DFT (r2SCAN) run on NiTiO₃ (R32), R32-ordered, unlike-pair fraction 88% (remark: not the ground state) finished: formation energy from the elements = -2.5 eV/atom; vs lab value: NiTiO3 (R-3): formation enthalpy = -1202.4 kJ/mol, or -2.4924 eV/atom (298 K)
RPA@PBEsol run on NbIrCoCu (F-43m) (remark: doubtful: it includes the strain energy of another functional's geometry) finished: formation energy from the elements = -0.2 eV/atom
DFT (r2SCAN) run on cubic NaTaO3 (Pm-3m) (remark: doubtful: it includes the strain energy of another functional's geometry) finished: formation energy from the elements = -2.9 eV/atom; vs lab value: NaTaO3 (orthorhombic perovskite, Pnma): formation enthalpy = -1378 kJ/mol (powder, 298 K, oxide melt solution calorimetry with thermochemical cycle)
DFT (r2SCAN) run on Sc₂ZrTaN₄ (P2/m) finished: formation energy from the elements = -1.9 eV/atom
DFT-PBEsol run on Bi2S2Se (Immm) finished: formation energy from the elements = -0.3 eV/atom
PET-OMat-S (machine-learned potential) run on Sc₂IrNi₂Pt (P1) finished: formation energy from the elements = -0.7 eV/atom
BLYP run on CaLa₂Se₃ (P-3m1) finished: formation energy from the elements = -2.1 eV/atom
PET-OMat-S (machine-learned potential) run on Ag₂ZnAlTe₄ (Ama2) finished: formation energy from the elements = -0.3 eV/atom
MACE-MPA-0 (machine-learned potential) run on BeZnSi₂As₄ (P1) finished: formation energy from the elements = -0.2 eV/atom
SCAN run on IrGe (P6₃/mmc) (remark: doubtful: it includes the strain energy of another functional's geometry) finished: formation energy from the elements = -0.3 eV/atom; vs lab value: IrGe (Pnma): formation enthalpy = -66.2 kJ/mol (by direct synthesis calorimetry)
hybrid DFT (HSE06) run on K₂MgGeS₄ (I-42m) finished: formation energy from the elements = -1.1 eV/atom
DFT (r2SCAN) run on TaIrCo₄ (F-43m) (remark: doubtful) finished: formation energy from the elements = -0.2 eV/atom
DFT (r2SCAN) run on Ti₄PdCu (I422) finished: formation energy from the elements = -0.2 eV/atom
DFT-PBEsol run on Cs₂MoOBr₅ (I4mm) finished: formation energy from the elements = -1.5 eV/atom
RPA@r2SCAN run on W₅Mo (P4/mmm) finished: formation energy from the elements = 0.0 eV/atom
DFT-PBEsol run on Zr₄Pd₇Ge₆ (Im-3m) finished: formation energy from the elements = -0.8 eV/atom
vdW-DF3-opt2 run on AsS2 (Pa-3) finished: formation energy from the elements = 0.1 eV/atom
MACE-MPA-0 (machine-learned potential) run on Ca₄SbSe₂Cl (I4/mmm) finished: formation energy from the elements = -1.8 eV/atom
DFT (r2SCAN) run on Sn₃Pb₃Se₅Te (P3m1) finished: formation energy from the elements = -0.5 eV/atom
DFT (r2SCAN) run on CrPt₆Ga (P4/mmm) finished: formation energy from the elements = -0.4 eV/atom
vdW-DF3-opt1 run on Sc₂AuAl (P4/mmm) finished: formation energy from the elements = -0.7 eV/atom
rVV10 run on ordered Sn₀.₅Ge₀.₅Te (P4/mmm) finished: formation energy from the elements = -0.2 eV/atom
DFT (LDA) run on CdSnO3 (R32) (remark: doubtful: it includes the strain energy of another functional's geometry) finished: formation energy from the elements = -1.7 eV/atom
PET-OMAD-S (machine-learned potential) run on LiAl₂B₆ (P6/mmm) finished: formation energy from the elements = -0.1 eV/atom